SnAlCo2 [I4/mmm]; PET-OMat-S (machine-learned potential); K0: 145 GPa
Rh2Co4Ir [R3m]; MACE-MPA-0 (machine-learned potential); K0: 249 GPa
B2 ruthenium aluminide [Pm-3m]; r2SCAN; K0: 223 GPa [experiment: bulk modulus = 208 GPa (polycrystal, experimental column of Table 8)]
HgSnS [P21/m]; PBEsol; K0: 23 GPa
AlGaRh2V2 [P-6m2]; PBEsol; K0: 202 GPa
PdRuMn6 [Pm-3]; MACE-MPA-0 (machine-learned potential) (remark: not the ground state); K0: 98 GPa
LaOH [R-3m]; GAM; K0: 79 GPa
Zn4HgCdS6 [P3m1]; PBEsol; K0: 70 GPa